According to PET-OMAD-S (machine-learned potential), ordered Hf0.25Zr0.25Ti0.5N in R3m, rhombohedral ((0001) in-plane biaxial strain of +3%) has an average volume per atom of 11 A^3/atom. According to DFT (PBE), TiIr3Si3Ge in Pm, monoclinic has an average volume per atom of 15 A^3/atom. At the PET-MAD-S 1.6 (machine-learned potential) level, antifluorite K2SnCl6 ((001) in-plane biaxial strain of +2.25%) shows an average volume per atom of 28 A^3/atom. As measured, unstrained K2SnCl6 (Fm-3m) has a volume of 27.45 Å³/atom (diffraction). At the DFT (PBEsol) level, ordered In0.5Al0.5Sb in P3m1, trigonal ((0001) in-plane biaxial strain of +1%) shows an average volume per atom of 32 A^3/atom. According to PBE+U, Ca2NiAlO5 in Ima2 has an average volume per atom of 12 A^3/atom. At the r2SCAN+D3(BJ) level, 2H-NbS2 shows an average volume per atom of 20 A^3/atom. At the DFT (PBE) level, InAl4BN6 in P3m1 shows an average volume per atom of 11 A^3/atom. According to PET-OMat-S (machine-learned potential), AgCuAl in P3m1, trigonal has an average volume per atom of 15 A^3/atom.